## marcasite iron ditelluride, (010) surface, t_film = 15.6 Å
LDA results
remark: doubtful: it includes the strain energy of another functional's geometry
surface energy: 1.2 J/m^2

## rhombohedral bismuth, (112̄0) surface, t_film = 13.6 Å
GGA-PBEsol results
density of electronic states g(E) within roughly 0.2 eV on either side of the Fermi level: 0.312 states/eV per atom

## scheelite-type lutetium orthovanadate, (001) surface, t_film = 8.2 Å
GGA-PBE results
E_vac − E_CBM: 4.8 eV

## ordered SnS₀.₅Se₀.₅, 2D slab
HSE results
IP: 4.6 eV

## LiBiO3 (space group R-3c)
WC results
formation enthalpy: -1.3 eV atom⁻¹

## bcc tungsten, (110) surface, t_film = 11.2 Å
SCAN results
remark: doubtful: it includes the strain energy of another functional's geometry
surface energy: 3.6 J/m^2
measured: W (Im-3m): mean surface energy = 2.9 J/m² (crystal-vapor)

## CoNiGeSi (space group P21/m), (001) surface, 17.6 Å film
GGA-PBEsol results
surface energy: 1.9 J/m^2

## TiMoC2 (space group R-3m)
GGA-PBE results
density of electronic states g(E) within roughly 0.2 eV on either side of the Fermi level: 0.340 states/eV per atom
mean carrier speed at the Fermi energy: 5.118 10⁵ m/s

## TaVC₂ (space group R3̄m, no. 166), (112̄0) surface, t_film = 9.2 Å
GGA-PBE results
average nearest-neighbor distance: 2.085 angstrom
distance between the top and bottom atomic planes of the slab: 7.760 angstrom
minimum interatomic distance: 1.955 angstrom

## WIr₂ (space group Fd3̄m, no. 227)
GGA-PBEsol results
volume: 15 Å^3/atom

## ordered W₀.₅Mo₀.₅S₂ (space group Pmma, no. 51), 2D slab, layer count 1
rev-vdW-DF2 results
calculated E_g^dir: 1.769 eV
measured: bulk W0.5Mo0.5S2 (alloy, 2H, P63/mmc): smallest direct gap = 1.94 eV (80 K, reflectance spectroscopy)

## GaAl₅As₆ (space group Cm, no. 8)
LDA results
calculated largest E_g near the Fermi energy: 1.065 eV
calculated E_LUMO − E_HOMO: 1.065 eV